Calculated properties

* CuInTe2 [I-42d]: r2SCAN+rVV10 c33 69.4 GPa, c44 29.9 GPa, c66 30.3 GPa
* skutterudite RhAs3: r2SCAN+D4 volume 19 Å³/atom; vs experiment: volume 18.86 Å³/atom (diffraction)
* Rb2In2(Te4O10)(TeO3)2 [P-1], using the r²SCAN-relaxed structure: QSGW calculated electronic band gap 6.3 eV
* corundum-type Rh2O3: PBE0 ΔHf -0.9 eV atom⁻¹; vs experiment: Rh2O3 (phase not stated): formation enthalpy -383 kJ/mol (298 K)
* scheelite-type PbWO4, using the r²SCAN-relaxed structure: G₀W₀@r2SCAN calculated minimum direct band gap 5.25 eV; vs experiment: optical gap 4.2 eV (room-temperature reflectance maximum)
* orthorhombic YF3: vdW-DF2 volume 13 Å³/atom; vs experiment: volume 11.96 Å³/atom (diffraction)
* rock-salt ScN [Fm-3m]: optB88-vdW ΔHf -2.2 eV atom⁻¹; vs experiment: formation enthalpy -284.5 kJ/mol, or -1.474 eV/atom (single crystal, 298 K)
* zinc-blende HgSe [F-43m]: HSE06+D3 orientation-averaged shear modulus G 14.8 GPa, polycrystalline Young's modulus E 40.9 GPa, ν_iso 0.382, c11 68.1 GPa, c12 52.7 GPa, c13 52.7 GPa; vs experiment: shear modulus 14.8 GPa (isotropic average of measured elastic constants), Poisson's ratio 0.361 (isotropic average of measured elastic constants), C11 62.2 GPa (zinc blende, 292 K, ultrasound), C12 51.9 GPa
* Cu2Sb-type Mn2Sb: vdW-DF2 Mn spin magnetic moment ms 3.51 μB; vs experiment: ordered moment 3.87 μB (Cu2Sb type, for Mn, M(II) site)
* B2 RuAl [Pm-3m]: HSE06+D3 volume 13 Å³/atom; vs experiment: volume 13.39 Å³/atom (diffraction)
* MnWO4 [P2/c]: revTPSS ΔHf -1.9 eV atom⁻¹; vs experiment: formation enthalpy -1305 kJ/mol (monoclinic, 298 K)
* alpha-VIr: PBE0 V spin magnetic moment ms 0.80 μB
* monoclinic Sm2O3, using the r²SCAN-relaxed structure: G₀W₀@PBE (remark: 4f levels left out) calculated electronic band gap 5.7 eV; vs experiment: Sm2O3 (B-form, C2/m): optical gap 5.04 eV (film, 298 K, UV absorption edge)
* TiAu2 [I4/mmm]: r2SCAN meta-GGA Ti spin magnetic moment ms 0.66 μB
* Ba4B11O20F [Cmc21]: DFT (PBEsol) volume 12 Å³/atom; vs experiment: volume 12.04 Å³/atom (296 K, diffraction)
* Ca4LaO(BO3)3 [Cm]: BLYP volume 14 Å³/atom; vs experiment: volume 13.01 Å³/atom (diffraction)
* Be2C [Fm-3m]: r2SCAN+rVV10 unit cell dimension a 4.318 Å; vs experiment: a = 4.34 Å (CaF2 type)
* diamond cubic Si: HSE06 hybrid DFT volume 20 Å³/atom; vs experiment: volume 20.02 Å³/atom (300 K, diffraction)
* rock-salt YN, using the r²SCAN-relaxed structure: mBJ calculated minimum direct band gap 1.48 eV; vs experiment: smallest direct gap 1.45 eV (powder, optical absorption edge)
* CeIn3 [Pm-3m]: DFT (PBE) (remark: in its own antiferromagnetic order) total magnetic moment per atom 0.0 μ_B/atom
* C15 ScAl2 [Fd-3m]: r2SCAN meta-GGA unit cell dimension a 7.552 Å; vs experiment: a = 7.579 Å (MgCu2 type)
* RbPb2Br5 [I4/mcm]: revTPSS ΔHf -1.2 eV atom⁻¹
* hexagonal LuMnO3 [P63cm]: vdW-DF2 Mn spin magnetic moment ms 3.08 μB; vs experiment: ordered moment 3.3 μB (for Mn, 10 K, neutron powder diffraction)
* Ta4AlC3 MAX phase: RPBE unit cell dimension a 3.152 Å, c 24.369 Å; vs experiment: a = 3.09, c = 23.71 Å (β, 413 MAX phase)
* Heusler Pd2HfGa: HSE06 hybrid DFT total magnetic moment per atom 0.1 μ_B/atom
* Fe3Al2Si4 [Cmcm]: DFT (PBE) Fe spin magnetic moment ms 0.00 μB
* chalcopyrite CuGaS2 [I-42d]: B3LYP calculated electronic band gap 2.2 eV; vs experiment: band gap 2.44 eV (chalcopyrite)
* Na2Ti3O7 [P21/m]: SCAN volume 12 Å³/atom; vs experiment: volume 12.16 Å³/atom (diffraction)
* pyrite-type RuO2: SCAN orientation-averaged shear modulus G 158 GPa, polycrystalline Young's modulus E 398 GPa, ν_iso 0.259, c11 452 GPa, c12 186 GPa, c13 186 GPa
* HoIr2 [Fd-3m]: DFT (PBE) volume 18 Å³/atom; vs experiment: volume 17.60 Å³/atom (diffraction)
* WTe2 [Pmn21]: SCAN ΔHf -0.1 eV atom⁻¹; vs experiment: formation enthalpy -38 kJ/mol, or -0.131 eV/atom (single crystal, 298.15 K, fluorine combustion calorimetry)
* hcp Ru [P63/mmc]: r2SCAN meta-GGA cohesive energy E_coh 6.29 eV atom⁻¹; vs experiment: cohesive energy 6.74 eV per atom (0 K)